Simulation summary

Na3VF8 (sodium vanadium fluoride) (Cmcm) was studied in PBE+U, where its volume equals 15.3 Å³/atom.
wurtzite gallium antimonide was studied in MACE-MPA-0+D3(BJ) (machine-learned potential), where its volume equals 28.6 Å³/atom.
Within DFT-PBEsol, In2AlN3 (indium aluminum nitride) (Cmc21) (biaxial ε∥ = +1.5%, (100) plane) is found to have a volume of 13.8 Å³/atom.
Within DFT (LDA), magnesium germanium nitride (MgGeN2) (R3m) is found to have a volume of 11.7 Å³/atom.
Within SevenNet-0 (machine-learned potential), Ge5Si (Imm2) (biaxial ε∥ = -0.5%, (001) plane) is found to have a volume of 22.9 Å³/atom.
Within optB88-vdW, PbSi3 (lead silicide) (Fmm2) is found to have a volume of 27.1 Å³/atom.
Within rigid-ion Morse (force field), ordered Sn0.25Ge0.25Si0.5O2 (Pm) (biaxial ε∥ = -0.75%, (001) plane) is found to have a volume of 9.4 Å³/atom.
TiCoNi2Al2 (P3m1) was studied in MACE-MPA-0 (machine-learned potential), where its volume equals 12.4 Å³/atom.
Within DFT (r2SCAN), D022 niobium trialuminide (P = 1.5 GPa) is found to have a volume of 15.6 Å³/atom.
Within DFT-PBE, ordered PbS0.5Se0.5 (R-3m) is found to have a volume of 28.5 Å³/atom.
Within vdW-DF-C09, Sb2Ba2CuO6 (I4/mmm) is found to have a volume of 15.9 Å³/atom.
ZrSn3S8 (zirconium tin sulfide) (C2/m) (+0.5% uniaxial deformation along [010]) was studied in PBE+D3(BJ), where its volume equals 22.5 Å³/atom.
Within DFT (LDA), intermetallic PtCu3Sn4 (P2/m) (biaxial ε∥ = -1%, (010) plane) is found to have a volume of 18.3 Å³/atom.
LaYCr2O6 (lanthanum yttrium chromium oxide) (R3) was studied in DFT-PBE, where its volume equals 11.6 Å³/atom.
cubic ZrO2 (Fm-3m) (at 8 GPa) was studied in DFT (r2SCAN), where its volume equals 10.7 Å³/atom. Measurements on ZrO2 (Fm-3m) at ambient pressure find a volume of 10.99 Å³/atom (diffraction).
LiBiO2 (lithium bismuth oxide) (P4mm) (biaxial ε∥ = +1.5%, (100) plane) was studied in PBE+D3(BJ), where its volume equals 13.9 Å³/atom. In experiments on unstrained LiBiO2 (Ibam), the volume is 14.51 Å³/atom (diffraction).
Within DFT-PBE, NaLiC2 (C2) is found to have a volume of 15.7 Å³/atom.
NbZrO4 (niobium zirconium oxide) (P-4m2) (biaxial ε∥ = +2.4%, (001) plane) was studied in SevenNet-0 (machine-learned potential), where its volume equals 11.8 Å³/atom.
M-yttrium tantalate (C2/c) was studied in DFT-PBE, where its volume equals 12.5 Å³/atom. In the lab, YTaO4 (P2/c) shows a volume of 12.22 Å³/atom (diffraction).
Within DFT-PBE, HfTa2NbO8 (Imm2) (-1% uniaxial strain along [010]) is found to have a volume of 12.1 Å³/atom.
hexagonal gadolinium oxysulfide was studied in MACE-MPA-0 (machine-learned potential), where its volume equals 17.3 Å³/atom. Experimentally, it has a volume of 17.12 Å³/atom (diffraction).
indium metaphosphate (InP3O9) (Cc) (biaxial ε∥ = -0.5%, (001) plane) was studied in DFT-PBE, where its volume equals 13.8 Å³/atom. As measured, unstrained InP3O9 (Cc) has a volume of 13.12 Å³/atom (diffraction).
ordered Sn0.5Si0.5C (P63mc) (ordering with P3m1 symmetry, 50% of pairs unlike) was studied in PET-OMAD-S+D3(BJ) (machine-learned potential), where its volume equals 12.8 Å³/atom.
Zr3Si5C8 (P-4) was studied in PET-OMAD-S (machine-learned potential), where its volume equals 12.3 Å³/atom.
intermetallic MnFePd3Ni3 (P-4m2) (-0.5% uniaxial deformation along [110]) was studied in SevenNet-0 (machine-learned potential), where its volume equals 13.1 Å³/atom.
ScGe2SbTe5 (P3m1) was studied in rVV10, where its volume equals 30.5 Å³/atom.
Within DFT-PBEsol, Ga3PAs2 (P3m1) is found to have a volume of 21.8 Å³/atom.
Within PET-MAD-S 1.6 (machine-learned potential), Ag2HgGe (silver mercury germanide) (F-43m) is found to have a volume of 19.3 Å³/atom.
Within DFT-PBEsol, BaSrIrO4 (I4mm) is found to have a volume of 14.3 Å³/atom.
trigonal Te (P3121) (+1% biaxial strain in the (0001) plane) was studied in DFT (r2SCAN), where its volume equals 36.5 Å³/atom. Experiment gives unstrained Te (P3121) a volume of 34.00 Å³/atom (diffraction).
Within PET-OMat-S (machine-learned potential), LaRhGe3 (lanthanum rhodium germanide) (I4mm) is found to have a volume of 20.3 Å³/atom.
wurtzite indium arsenide (biaxial ε∥ = -1%, (11-20) plane) was studied in GFN1-xTB (tight binding), where its volume equals 27.9 Å³/atom. As measured, unstrained InAs (F-43m) has a volume of 27.79 Å³/atom (diffraction).